Simulation summary

PtNiGeSi (space group P21/m) by PET-OMat-S (machine-learned potential) => formation energy per atom -0.5 eV atom⁻¹
rhombohedral AlInO3 (space group R3c) by DFT-PBE => formation energy per atom -2.2 eV atom⁻¹
trigonal Sn3SeTe2 (space group P-3m1) by DFT-PBE => formation energy per atom -0.3 eV atom⁻¹
monoclinic ordered W0.5Mo0.5S2 (space group Pm), 2D form, 1 monolayer by DFT-PBE (remark: doubtful: it includes the strain energy of another functional's geometry) => formation energy per atom -0.9 eV atom⁻¹
monoclinic In2Ag5AuO4 (space group Pm) by DFT-PBE => formation energy per atom -0.2 eV atom⁻¹
trigonal Ga2CO (space group P3m1) by DFT-PBEsol => formation energy per atom -0.5 eV atom⁻¹
luzonite-type In0.25Ga0.75N by PET-MAD-S 1.6 (machine-learned potential) => formation energy per atom -0.5 eV atom⁻¹
cubic Cd8TeSe6S (space group F-43m) by PET-OMat-S+D3(BJ) (machine-learned potential) => formation energy per atom -0.5 eV atom⁻¹
hexagonal Hf3Sb (space group P6_3/mmc) by PET-OMAD-S (machine-learned potential) => formation energy per atom -0.3 eV atom⁻¹
hexagonal InTe (space group P6_3/mmc) by PET-OMat-S (machine-learned potential) (remark: doubtful: it includes the strain energy of another functional's geometry) => formation energy per atom -0.3 eV atom⁻¹; vs experiment: InTe (I4/mcm): formation enthalpy = -71.2 kJ/mol (298.15 K, direct synthesis in a calorimetric bomb)
rhombohedral Zn2SnSiO6 (space group R-3) by MACE-MPA-0 (machine-learned potential) => formation energy per atom -1.9 eV atom⁻¹
monoclinic Pb6S5Se (space group C2/m) by PET-OMat-S (machine-learned potential) => formation energy per atom -0.6 eV atom⁻¹